| compound | space group | system | functional | remark | bulk modulus [GPa] | experimental value |
|---|---|---|---|---|---|---|
| LuVN2 | P63/mmc | - | DFT (PBEsol) | - | 256 | - |
| SnTiS2Se2 | P-3m1 | - | rVV10 | - | 36 | - |
| Co2Pb5 | R-3m | - | DFT (PBEsol) | - | 70 | - |
| Ir8Pt | I4/mmm | - | DFT (r2SCAN) | - | 364 | - |
| Rh2ScYTe2 | P-4m2 | - | PET-OMat-S (machine-learned potential) | - | 97 | - |
| LuSbO4 | P21/c | fixed LuBiO4 cell | DFT (PBEsol) | - | 100 | - |
| Pt3RuSr2Si4 | P-4m2 | - | PET-OMat-S (machine-learned potential) | - | 115 | - |
| rock salt HfN | Fm-3m | - | MACE-MPA-0 (machine-learned potential) | - | 283 | bulk modulus 306 GPa (rock salt, from single-crystal elastic constants) |
| Fe2Co2In | R-3m | - | PET-OMat-S (machine-learned potential) | - | 149 | - |
| PtRu5Al6 | Cmmm | - | MACE-MPA-0 (machine-learned potential) | - | 213 | - |
| VLi3Te4 | P-43m | - | PET-OMAD-S (machine-learned potential) | - | 7 | - |
| ZnCd2SnSe4 | P1 | - | PET-OMAD-S+D3(BJ) (machine-learned potential) | - | 44 | - |
| InMgAgTe3 | Cm | - | MACE-MPA-0 (machine-learned potential) | - | 34 | - |
| MnFeNi6 | P4/mmm | - | MEAM (force field) | - | 181 | - |
| Cu2CeAg | P63/mmc | - | MACE-MPA-0 (machine-learned potential) | - | 67 | - |
| GaRu2Fe | Fm-3m | pressurized to 6 GPa | SevenNet-0 (machine-learned potential) | - | 230 | - |
| NiPt2Rh3 | C2/m | - | DFT (r2SCAN) | - | 248 | - |
| HfRhGe | Pnma | - | PET-OMAD-S (machine-learned potential) | - | 168 | - |
| NiGe | P213 | - | DFT (PBEsol) | - | 156 | - |
| Ag3Cu3Sn2 | Pmmm | - | PET-OMat-S (machine-learned potential) | - | 86 | - |
| V2CdSe4 | C2/m | - | PET-OMat-S (machine-learned potential) | - | 51 | - |
| Rh4As4Te3Se | R3 | - | MACE-MPA-0 (machine-learned potential) | - | 118 | - |
| RhTeBr | P3m1 | - | DFT (LDA) | - | 36 | - |
| Fe2Ni | Immm | - | DFT (r2SCAN) | doubtful: it relaxed to a cell whose proportions differ from the given one's by over 8% | 186 | Fe2Ni (alloy, Fm-3m): bulk modulus 101.6 GPa (298 K, adiabatic) |
| B19 PtV | - | - | PET-OMat-S (machine-learned potential) | - | 209 | - |
| Cs6O2ClBr | Cmmm | - | MACE-MPA-0 (machine-learned potential) | - | 17 | - |
| Ru5Ni2Si4 | P3m1 | - | PET-OMat-S (machine-learned potential) | - | 221 | - |
| NaLaIn2I6 | R3 | - | PET-OMat-S (machine-learned potential) | - | 11 | - |
| USbS | P4/nmm | - | DFT (PBEsol) | - | 90 | - |
| Sc5Fe4Ga | P4/mmm | - | PET-OMat-S (machine-learned potential) | - | 78 | - |
| PdCaAs | P-6m2 | - | DFT (r2SCAN) | - | 73 | - |
| Ru3MnNb2 | P4/mmm | - | PET-OMat-S (machine-learned potential) | not the ground state | 204 | - |